First-principles data

As measured, Sc2O3 (Ia-3) has a = 9.86 Å. When cubic scandium sesquioxide (space group Ia$\bar{3}$, No. 206) is calculated with rVV10, the lattice constant a is 9.916 Å.

In the lab, CaSnO3 (Pnma) shows a = 3.92 Å (perovskite, on the paper's own axes). When perovskite calcium metastannate is calculated with DFT-PBE, the lattice constant a is 5.750 Å, the lattice constant b is 7.991 Å and the lattice constant c is 5.574 Å.

Measurements on CaV2O6 (C2/m) find a = 10.063, b = 3.674, c = 7.04 Å (powder, synchrotron X-ray diffraction, on the paper's own axes). When CaV$_2$O$_6$ (calcium metavanadate) (space group C2/m, No. 12) is calculated with B3LYP (remark: it relaxed far from the starting structure), the lattice constant a is 10.857 Å, the lattice constant b is 3.652 Å, the lattice constant c is 7.185 Å and the cell angle β is 100.27 degrees.

Experiment gives PbS (Fm-3m) a = 5.92 Å (NaCl type, 298 K). When rock-salt lead monosulfide is calculated with r2SCAN+rVV10, the lattice constant a is 5.941 Å.

In experiments on Cs1 Dy1 Te3 Zn1 (Cmcm), a = 4.384, b = 16.709, c = 11.619 Å (153 K, diffraction, on the paper's own axes). We ran DFT-PBE on Cs1 Dy1 Te3 Zn1 (space group Cmcm, No. 63) and found that its lattice constant a is 4.435 Å, its lattice constant b is 17.349 Å and its lattice constant c is 11.730 Å.

Experimentally, Sr2RuO4 (I4/mmm) has a = 3.86, c = 12.729 Å (100 K, diffraction). We ran SCAN on layered perovskite Sr2RuO4 (space group I4/mmm) and found that its lattice constant a is 3.882 Å and its lattice constant c is 12.655 Å.

Measurements on CdSb (Pbca) find a = 6.47 Å (300 K, on the paper's own axes). When CdSb (cadmium monoantimonide) (space group Pbca, No. 61) is calculated with BEEF-vdW, the lattice constant a is 6.734 Å, the lattice constant b is 8.481 Å and the lattice constant c is 8.811 Å.

When NbB2 (P6/mmm) is measured, a = 3.09, c = 3.3 Å (hexagonal). We ran revPBE on AlB2-type niobium diboride and found that its lattice constant a is 3.121 Å and its lattice constant c is 3.337 Å.

Experimentally, C2 Ce1 Ni1 (Amm2) has a = 3.875, b = 4.548, c = 6.16 Å (orthorhombic C2 Ce1 Ni1-type, 300 K, Amm2 setting, powder XRD, on the paper's own axes). We ran DFT-r2SCAN on C2 Ce1 Ni1 (space group Amm2, No. 38) and found that its lattice constant a is 3.870 Å, its lattice constant b is 4.506 Å and its lattice constant c is 6.047 Å.

Experiment gives WB (I41/amd) a = 3.115, c = 16.93 Å (α, MoB type). When alpha-tungsten monoboride (space group I4$_1$/amd, No. 141) is calculated with PBE+D3, the lattice constant a is 3.118 Å and the lattice constant c is 16.858 Å.

Experiment gives SrC2 (I4/mmm) a = 4.1, c = 6.68 Å (C11, CaC2 type). We ran DFT (LDA) on tetragonal SrC2 (space group I4/mmm) and found that its lattice constant a is 3.992 Å and its lattice constant c is 6.684 Å.

Experiment gives Ag8 Ge1 S6 (Pna21) a = 15.147, b = 7.47, c = 10.585 Å (298 K, powder XRD, on the paper's own axes). When Ag8 Ge1 S6 (space group Pna2$_1$, No. 33) is calculated with vdW-DF-cx (remark: it relaxed far from the starting structure), the lattice constant a is 14.980 Å, the lattice constant b is 7.369 Å and the lattice constant c is 10.487 Å.

When CrCl3 (C2/m) is measured, a = 5.967, b = 10.332, c = 6.131 Å (single crystal, 293 K, single-crystal X-ray diffraction, on the paper's own axes). When monoclinic chromic chloride is calculated with revTPSS, the lattice constant a is 6.017 Å, the lattice constant b is 10.421 Å, the lattice constant c is 7.539 Å and the cell angle β is 104.44 degrees.

In experiments on MnP4 (P-1), a = 5.861, b = 5.104, c = 5.836 Å (diffraction, on the paper's own axes). We ran optB88-vdW on 2-manganese tetraphosphide (space group P$\bar{1}$, No. 2) and found that its lattice constant a is 5.142 Å, its lattice constant b is 5.862 Å, its lattice constant c is 5.892 Å, its cell angle α is 107.23 degrees, its cell angle β is 115.90 degrees and its cell angle γ is 93.81 degrees.

When NaSc(SeO3)2 (Pnma) is measured, a = 12.807, b = 5.465, c = 8.141 Å (298 K, diffraction, on the paper's own axes). When NaSc(SeO3)2 (space group Pnma) is calculated with vdW-DF3-opt2, the lattice constant a is 12.653 Å, the lattice constant b is 5.527 Å and the lattice constant c is 8.152 Å.

Measurements on Pd(IO3)2 (Pbca) find a = 5.839, b = 6.037, c = 15.071 Å (293 K, diffraction, on the paper's own axes). We ran SCAN on Pd(IO$_3$)$_2$ (palladium(II) iodate) (space group Pbca, No. 61) and found that its lattice constant a is 5.926 Å, its lattice constant b is 6.067 Å and its lattice constant c is 14.906 Å.

When BeI2 (I41/acd) is measured, a = 12.19, c = 21.325 Å (diffraction). When beta-beryllium diiodide is calculated with BLYP (remark: it relaxed far from the starting structure), the lattice constant a is 14.060 Å and the lattice constant c is 21.755 Å.

As measured, Au1 Hf2 (I4/mmm) has a = 3.231, c = 11.606 Å (X-ray powder diffraction). We ran DFT-r2SCAN on Au1 Hf2 (space group I4/mmm, No. 139) and found that its lattice constant a is 3.224 Å and its lattice constant c is 11.657 Å.

In the lab, BaMnO3 (P63mc) shows a = 5.672 Å (α, BaNiO3 type, X-ray diffraction). We ran LAK on BaMnO$_3$ (barium manganese trioxide) (space group P6$_3$mc, No. 186) and found that its lattice constant a is 5.774 Å and its lattice constant c is 4.864 Å.

Experimentally, Si2ON2 (Cmc21) has a = 8.871, b = 5.491, c = 4.85 Å (diffraction, on the paper's own axes). When sinoite (disilicon dinitride oxide) is calculated with r2SCAN+rVV10, the lattice constant a is 8.868 Å, the lattice constant b is 5.482 Å and the lattice constant c is 4.845 Å.

As measured, CaMg2 (P63/mmc) has a = 6.271, c = 10.17 Å. When hexagonal Laves phase CaMg$_2$ is calculated with r2SCAN+D4, the lattice constant a is 6.235 Å and the lattice constant c is 10.089 Å.

Measurements on NbI5 (P-1) find a = 7.591, b = 10.322, c = 6.977 Å (X-ray diffraction, on the paper's own axes). When NbI5 (space group P-1) is calculated with SCAN, the lattice constant a is 7.196 Å, the lattice constant b is 7.775 Å, the lattice constant c is 10.540 Å, the cell angle α is 109.05 degrees, the cell angle β is 91.20 degrees and the cell angle γ is 116.14 degrees.

When CaH2 (Pnma) is measured, a = 5.945, b = 3.592, c = 6.805 Å (powder X-ray diffraction, on the paper's own axes). When cotunnite-type CaH2 (space group Pnma) is calculated with DFT-r2SCAN, the lattice constant a is 5.888 Å, the lattice constant b is 3.555 Å and the lattice constant c is 6.759 Å.

As measured, LaH2 (Fm-3m) has a = 5.663 Å (cubic, 0 K). We ran DFT-r2SCAN on cubic lanthanum dihydride and found that its lattice constant a is 5.673 Å.